1. Ni6FeV6 (R-3m, #166): PBE lattice constant a 4.639 Å, lattice constant c 24.98 Å
2. AlGa6La (P4/mmm, #123), +3% [110] uniaxial strain: r²SCAN lattice constant a 4.680 Å, lattice constant c 7.317 Å, density 6.064 g/cm³, mean distance to the nearest neighbour 2.655 Å, shortest distance from Al to its first shell of neighbours 2.674 Å, longest distance from Al to its first shell of neighbours 2.674 Å
3. NbHf4C4 (I4/m, #87): r²SCAN lattice constant a 7.256 Å, lattice constant c 4.616 Å, density 11.68 g/cm³, mean distance to the nearest neighbour 2.201 Å, shortest distance from Hf to its first shell of neighbours 2.195 Å, longest distance from Hf to its first shell of neighbours 2.374 Å
4. GeSnO3 (R3m, #160): HSE06 (remark: doubtful: two programs disagree under PBEsol) lattice constant a 5.705 Å, lattice constant c 7.253 Å, mean distance from the Sn site to its 6 nearest neighbours 2.081 Å
5. Ag2CoSc3 (P4/mmm, #123), biaxially strained by +2.25% in the (001) plane: PBEsol lattice constant a 3.255 Å, lattice constant c 10.19 Å, density 6.299 g/cm³, mean distance to the nearest neighbour 2.829 Å, shortest distance from Co to its first shell of neighbours 2.734 Å, longest distance from Co to its first shell of neighbours 2.734 Å
6. Ga6AsP5 (C222), -1.6% uniaxial strain along [010]: r²SCAN lattice constant a 5.512 Å, lattice constant b 16.18 Å, lattice constant c 5.512 Å, density 4.378 g/cm³, mean distance to the nearest neighbour 2.362 Å, shortest distance from Ga to its first shell of neighbours 2.355 Å
7. Y5SbBi4 (I4/m, #87): r²SCAN lattice constant a 9.959 Å, lattice constant c 6.297 Å, density 7.456 g/cm³, mean distance to the nearest neighbour 3.133 Å
8. Mo2TiS2Se4 (P3m1, #156), -2% [1-100] uniaxial strain: r2SCAN+D3(BJ) lattice constant a 3.267 Å, lattice constant c 19.49 Å, density 5.642 g/cm³, mean distance to the nearest neighbour 2.479 Å, shortest distance from S to its first shell of neighbours 2.413 Å, longest distance from S to its first shell of neighbours 2.428 Å
9. lead dioxide (PbO2) (Pnma, #62), +2% [010] uniaxial strain: r²SCAN lattice constant a 7.986 Å, lattice constant b 3.592 Å, lattice constant c 5.645 Å, density 9.812 g/cm³, mean distance to the nearest neighbour 2.208 Å, shortest distance from Pb to its first shell of neighbours 2.207 Å [lab value: unstrained PbO2 (plattnerite (tetragonal), P42/mnm): density = 9.4 g/cm³]
10. N-niobium(V) oxide: HSE06 lattice constant a 28.65 Å, lattice constant b 3.785 Å, lattice constant c 17.66 Å, density 4.506 g/cm³, mean distance to the nearest neighbour 1.847 Å, β of the conventional cell 125.1 ° [lab value: Nb2O5 (phase not stated): density = 4.47 g/cm³ (given as specific gravity)]
11. C24H18NPS (P-1, #2), under an applied pressure of 1 GPa: rVV10 lattice constant a 9.427 Å, lattice constant b 9.399 Å, lattice constant c 10.71 Å, density 1.480 g/cm³, mean distance to the nearest neighbour 1.171 Å, shortest distance from N to its first shell of neighbours 1.419 Å [lab value: C24H18NPS (P-1): a = 9.731, b = 9.785, c = 11.128 Å (single crystal, 293 K, single-crystal X-ray diffraction, on the paper's own axes)]
12. Ag4Au3 (Immm, #71), +1.5% [100] uniaxial strain: r²SCAN lattice constant a 2.947 Å, lattice constant b 4.083 Å, lattice constant c 20.30 Å, density 13.90 g/cm³, mean distance to the nearest neighbour 2.895 Å, shortest distance from Ag to its first shell of neighbours 2.889 Å